{"compound": "Rh2InSi", "space_group": "P4/mmm", "system": "Cd substituting for In, 1 in 8", "method": "r2SCAN", "lattice constant a [Å]": 2.894, "unit-cell parameter c [Å]": 6.987, "average distance from the dopant site to its 12 nearest neighbors [Å]": 2.910, "ΔV/V (per-atom volumes) [%]": -0.199}
{"compound": "copper iodide CuI₃", "space_group": "P1̄", "method": "r2SCAN", "lattice constant a [Å]": 6.545, "lattice parameter b [Å]": 7.054, "unit-cell parameter c [Å]": 7.095}
{"compound": "intermetallic Au₃Cu₂Zn₃", "space_group": "P6̄2m", "system": "Pd replacing Au (Pd(Au)), 1/9 substitution", "method": "r2SCAN", "remark": "doubtful: the k-mesh, or the interpolation on it, may be too coarse", "lattice constant a [Å]": 7.090, "unit-cell parameter c [Å]": 2.791}
{"compound": "beta-plumbic oxide", "space_group": "P4₂/mnm", "system": "Lu replacing Pb (Lu(Pb)), 12.5% Lu substitution", "method": "r2SCAN", "lattice constant a [Å]": 4.985, "unit-cell parameter c [Å]": 3.412, "average distance from the dopant site to its 6 nearest neighbors [Å]": 2.192, "ΔV/V (per-atom volumes) [%]": 0.227}
{"compound": "intermetallic Ba₂Sr₃Ga₅Sn", "space_group": "P6̄m2", "method": "PBEsol", "lattice constant a [Å]": 5.796, "unit-cell parameter c [Å]": 10.54}
{"compound": "mercury polonide (HgPo)", "space_group": "P3₁21", "system": "Ga replacing Hg (Ga(Hg)), 1/12 substitution", "method": "r2SCAN", "lattice constant a [Å]": 4.666, "unit-cell parameter c [Å]": 10.66, "average distance from the dopant site to its 4 nearest neighbors [Å]": 2.795, "ΔV/V (per-atom volumes) [%]": -2.017}
{"compound": "Zn₅Se₂Te₃", "space_group": "Imm2", "method": "r2SCAN", "lattice constant a [Å]": 4.204, "lattice parameter b [Å]": 21.03, "unit-cell parameter c [Å]": 5.911}
{"compound": "stannite Cu2HgGeS4", "space_group": "I-42m", "system": "Na substituting for Ge, 1 in 4", "method": "r2SCAN", "lattice constant a [Å]": 5.486, "unit-cell parameter c [Å]": 10.82, "average distance from the dopant site to its 4 nearest neighbors [Å]": 2.564, "ΔV/V (per-atom volumes) [%]": 2.292}
{"compound": "hafnium zirconium carbide HfZr₂C₃", "system": "thin film exposing the (101̄0) face, ~11 Å thick ({211} of the parent cubic lattice)", "method": "PBEsol", "lattice constant a [Å]": 3.287, "lattice parameter b [Å]": 8.051, "nearest-neighbor distance averaged over all atoms [Å]": 2.213, "geometric thickness (center to center of the outermost atoms) [Å]": 10.10}
{"compound": "molybdenum chromium nitride Mo₇CrN₈", "space_group": "P3m1", "system": "F replacing N (F(N)) (site 4 of 4), 4.17% F substitution", "method": "r2SCAN", "lattice constant a [Å]": 5.701, "unit-cell parameter c [Å]": 5.624, "average distance from the dopant site to its 6 nearest neighbors [Å]": 2.319, "ΔV/V (per-atom volumes) [%]": 0.671}
{"compound": "Hf3Ta4NbC8", "space_group": "P2/m", "method": "r2SCAN", "lattice constant a [Å]": 6.408, "lattice parameter b [Å]": 3.198, "unit-cell parameter c [Å]": 9.046}
{"compound": "Ti₂GaC MAX phase", "space_group": "P6₃/mmc", "system": "Mo replacing Ti (Mo(Ti)), 1/16 substitution", "method": "r2SCAN", "lattice constant a [Å]": 3.067, "unit-cell parameter c [Å]": 13.30, "average distance from the dopant site to its 3 nearest neighbors [Å]": 2.101, "ΔV/V (per-atom volumes) [%]": -0.498}
{"compound": "intermetallic CoAu₂AgIn", "space_group": "P3m1", "method": "PBEsol", "lattice constant a [Å]": 4.337, "unit-cell parameter c [Å]": 5.510}
{"compound": "intermetallic MnCu₂Zn₆", "space_group": "C2/m", "method": "PBEsol", "remark": "not the ground state", "lattice constant a [Å]": 11.04, "lattice parameter b [Å]": 3.772, "unit-cell parameter c [Å]": 5.928, "D_calc [g/cm³]": 8.143, "nearest-neighbor distance averaged over all atoms [Å]": 2.574, "lattice angle β of the conventional cell [degrees]": 108.4}
{"compound": "SrRu2O6", "space_group": "P-31m", "system": "Pt substituting for Ru, 1 in 6", "method": "r2SCAN", "lattice constant a [Å]": 5.267, "unit-cell parameter c [Å]": 5.149, "average distance from the dopant site to its 6 nearest neighbors [Å]": 1.992, "ΔV/V (per-atom volumes) [%]": 0.620}
{"compound": "intermetallic Ag₅Cu₂Al₇", "space_group": "P6̄m2", "system": "Si replacing Al (Si(Al)) (site 1 of 4), 3.57% Si substitution", "method": "r2SCAN", "lattice constant a [Å]": 2.886, "unit-cell parameter c [Å]": 30.19, "average distance from the dopant site to its 12 nearest neighbors [Å]": 2.782, "ΔV/V (per-atom volumes) [%]": -0.042}
{"compound": "alpha-tellurium(IV) oxide", "space_group": "P4₁2₁2", "system": "Co replacing Te (Co(Te)), 1/8 substitution", "method": "r2SCAN", "lattice constant a [Å]": 4.794, "unit-cell parameter c [Å]": 7.706, "average distance from the dopant site to its 4 nearest neighbors [Å]": 1.795, "ΔV/V (per-atom volumes) [%]": -2.240}
{"compound": "anorpiment (arsenious sulfide)", "measured": "a = 5.758, b = 8.717, c = 10.268 Å (single crystal, single-crystal X-ray diffraction, on the paper's own axes)", "method": "r²SCAN+D3(BJ)", "lattice constant a [Å]": 5.768, "lattice parameter b [Å]": 8.784, "unit-cell parameter c [Å]": 10.26}
{"compound": "Al₆C₃N₂", "space_group": "R3̄m", "system": "Cu replacing Al (Cu(Al)) (next to 3 C), 4.17% Cu substitution", "method": "r2SCAN", "lattice constant a [Å]": 3.243, "unit-cell parameter c [Å]": 40.55, "average distance from the dopant site to its 3 nearest neighbors [Å]": 1.926, "ΔV/V (per-atom volumes) [%]": -0.103}
{"compound": "gold indium germanide Au₅InGe", "space_group": "P4/mmm", "method": "r2SCAN", "lattice constant a [Å]": 4.333, "unit-cell parameter c [Å]": 7.007}
{"compound": "intermetallic SrY₂Sn₉", "space_group": "P4/mmm", "method": "r2SCAN", "remark": "doubtful: the k-mesh, or the interpolation on it, may be too coarse", "lattice constant a [Å]": 4.776, "unit-cell parameter c [Å]": 14.02}
{"compound": "intermetallic Ti₅Pt₄Pd", "space_group": "P4/mmm", "method": "r2SCAN", "lattice constant a [Å]": 2.806, "unit-cell parameter c [Å]": 19.39, "D_calc [g/cm³]": 12.25, "nearest-neighbor distance averaged over all atoms [Å]": 2.770, "shortest interatomic distance [Å]": 2.763}
{"compound": "La3FeO6", "space_group": "Cmc21", "method": "PBEsol", "lattice constant a [Å]": 9.314, "lattice parameter b [Å]": 11.72, "unit-cell parameter c [Å]": 5.648}
{"compound": "zirconium nickel germanide ZrNi₆Ge₆", "space_group": "P3̄1m", "system": "Ga replacing Ge (Ga(Ge)) (site 2 of 3), 1/18 substitution", "method": "r2SCAN", "lattice constant a [Å]": 5.071, "unit-cell parameter c [Å]": 7.756, "average distance from the dopant site to its 6 nearest neighbors [Å]": 2.460, "ΔV/V (per-atom volumes) [%]": 0.052}
{"compound": "intermetallic WRh₂Al", "space_group": "P4/mmm", "method": "r2SCAN", "lattice constant a [Å]": 2.824, "unit-cell parameter c [Å]": 6.980}
{"compound": "CdZn₂SSe₂", "space_group": "Cm", "method": "HSE06", "lattice constant a [Å]": 7.052, "lattice parameter b [Å]": 4.070, "unit-cell parameter c [Å]": 9.989, "D_calc [g/cm³]": 5.018, "nearest-neighbor distance averaged over all atoms [Å]": 2.436, "average distance from Se to its 4 nearest neighbors [Å]": 2.503}
{"compound": "intermetallic Rh₁₄CuAl", "space_group": "P4/mmm", "method": "r2SCAN", "lattice constant a [Å]": 5.365, "unit-cell parameter c [Å]": 7.569}
{"compound": "hafnium zirconium titanium selenide HfZrTi₂Se₈", "system": "Br replacing Se (Br(Se)) (next to 2 Ti and 1 Zr) in a sheet, 1/32 substitution", "method": "r2SCAN", "lattice constant a [Å]": 7.380, "lattice parameter b [Å]": 12.78, "geometric thickness (center to center of the outermost atoms) [Å]": 3.145, "average distance from the dopant site to its 3 nearest neighbors [Å]": 2.820, "relative change in area per atom [%]": 0.161}
{"compound": "tantalum tin sulfide TaSn₃S₈", "space_group": "P3̄m1", "method": "r²SCAN+D3(BJ)", "lattice constant a [Å]": 3.587, "unit-cell parameter c [Å]": 23.75}
{"compound": "YGe₂NbO₆", "space_group": "Amm2", "method": "HSE06", "lattice constant a [Å]": 7.915, "lattice parameter b [Å]": 6.286, "unit-cell parameter c [Å]": 6.100, "D_calc [g/cm³]": 4.629, "nearest-neighbor distance averaged over all atoms [Å]": 1.901, "shortest interatomic distance [Å]": 1.778}
{"compound": "lanthanum copper gallium germanide LaCu₂GaGe", "space_group": "P4/nmm", "method": "r2SCAN", "lattice constant a [Å]": 4.217, "unit-cell parameter c [Å]": 10.18}
{"compound": "Sc4BBrCl4", "space_group": "C2/m", "method": "r2SCAN", "lattice constant a [Å]": 16.09, "lattice parameter b [Å]": 3.610, "unit-cell parameter c [Å]": 7.614, "D_calc [g/cm³]": 3.189, "nearest-neighbor distance averaged over all atoms [Å]": 2.485, "lattice angle β of the conventional cell [degrees]": 103.9}